With SCAN, we obtain for beta-MnO2 (P4_2/mnm) (ε_biax = +1.5% in the (001) plane) a largest on-site spin moment of 2.608 μ_B. Measurements on unstrained MnO2 (P42/mnm) find an ordered moment of 2.34 μB (for Mn).

Calculations on TiPdGe (P-62m) (-1% uniaxial strain along [1-100]) with PET-OMat-S (machine-learned potential) yield a cell volume per atom of 15.8 Å^3/atom. In experiments on unstrained TiPdGe (P-62m), the volume is 15.52 Å³/atom (293 K, diffraction).